DFT results

Compound; Space group; System; Functional; Remark; Result; expt.
CsZnNiF6; Imma; -; DFT-r2SCAN; -; net moment 0.00 μB per atom; -
C11b tungsten disilicide; -; -; DFT-PBE; -; density of states within about 0.2 eV of the Fermi level 0.095 states/eV per atom; -
BeZnSeTe; P3m1; -1.5% biaxial strain in the (0001) plane; DFT-PBE; -; calculated smallest direct gap 1.356 eV; -
TiSi₅C₅Sn; P3m1; -; DFT-PBE; -; "density of states within about 0.4 eV of the Fermi level 0.217 states/eV per atom; spin polarisation near the Fermi level 12.45 %; largest spin moment on one atom 0.291 μB"; -
LaPbAlTiO₆; P4₂/mmc; under biaxial strain of -3% in the (001) plane; DFT-HSE06; -; calculated band gap 3.24 eV; -
ilmenite lithium niobate; -; -; DFT-PBEsol; -; "lowest optical phonon at the zone centre (negative if imaginary) 169.4 cm⁻¹; mean electronic relative permittivity 4.505; long-wavelength refractive index (mean over directions) 2.122; birefringence (extraordinary less ordinary index) -0.420"; LiNbO3 (R3c): electronic permittivity 4.5 (single crystal, at 1060 nm, square of refractive index at 1.06 um), refractive index 2.2 (at 1060 nm, 298 K), size of the birefringence 0.0919 (single crystal, at 600 nm)
YTiO₃; Pm3̄m; in the unit cell of YAlO₃; DFT-PBE; -; "density of states within about 0.2 eV of the Fermi level 0.323 states/eV per atom; largest spin moment on one atom 0.000 μB"; unstrained YTiO3 (Pnma): ordered moment 0.77 μB (powder, for Ti, low temperature, neutron diffraction)
Pt₂Ni₂GeSi₃; Pm; under biaxial strain of -0.8% in the (001) plane; PET-OMat-S (machine-learned potential); -; "energy relative to the unstrained cell 1.306 meV/atom; mean in-plane stress, positive in tension -1.849 GPa"; -
AlGa3P4; P-43m; +1.2% biaxial strain in the (001) plane; DFT-r2SCAN; -; mean electron mass 0.31 electron masses; -
Cs₃K₃MnO₄; P6₃mc; -; DFT-r2SCAN; -; net moment 0.46 μB per atom; -
HfNbTi₂O₈; P4̄m2; -; SevenNet-l3i5 (machine-learned potential); -; volume 10.7 Å³ per atom; -
MoReS₂Te₂; Pm; -; r²SCAN+rVV10; doubtful: it includes the strain energy of another functional's geometry; energy of formation -0.41 eV per atom; -
KInBrI; R3m; at 1.5 GPa; DFT-PBEsol; -; calculated band gap 2.45 eV; -
WMoSe2Te2; P-6m2; -; DFT (LDA); -; calculated smallest direct gap 0.684 eV; -
WGePbO₆; P2; 1 GPa; DFT-PBEsol; -; "lattice constant a 5.896 Å; lattice constant b 4.968 Å; lattice constant c 5.896 Å; density 5.576 g/cm³; mean distance to the nearest neighbour 1.795 Å; shortest distance from O to its first shell of neighbours 1.691 Å"; -
BaSrCd₄As₄; P3̄m1; -; DFT-PBE; -; volume 27.4 Å³ per atom; -
W₃MoSe₈; Pmm2; (010) plane strained biaxially by +4.5%, remaining dimensions unchanged; PET-OMAD-S+D3(BJ) (machine-learned potential); -; "energy relative to the unstrained cell 57.29 meV/atom; mean in-plane stress, positive in tension 9.862 GPa"; -
BeCdSi₂P₄; I4̄; -; PET-OMat-S (machine-learned potential); -; energy of formation -0.26 eV per atom; -
rhombohedral nickel subsulfide; -; -0.8% uniaxial deformation along [112̄0]; WC; -; volume 12.8 Å³ per atom; unstrained Ni3S2 (R32): volume 13.50 Å³/atom (diffraction)
antiperovskite Ti₃InN; -; -; DFT-PBEsol; -; "lattice constant a 4.151 Å; density 6.327 g/cm³; mean distance to the nearest neighbour 2.247 Å; shortest distance from N to its first shell of neighbours 2.075 Å; longest distance from N to its first shell of neighbours 2.075 Å"; a = 4.19 Å (powder), density 6.15 g/cm³ (cubic, X-ray density)
GaAl₂P₃; Imm2; -; DFT-PBE; doubtful: it includes the strain energy of another functional's geometry; energy of formation -0.55 eV per atom; -
Pb₂SSe; -; ultrathin sheet; WC; doubtful; electron affinity 3.18 eV; -
aluminum iodide; -; ultrathin sheet, isotropic in-plane strain of +1%; DFT-r2SCAN; -; "energy relative to the unstrained cell 1.261 meV/atom; mean in-plane stress, positive in tension 0.385 N/m"; -
Cd₂HfZrO₆; P4/mmm; -; SevenNet-0 (machine-learned potential); -; bulk modulus 149 GPa; -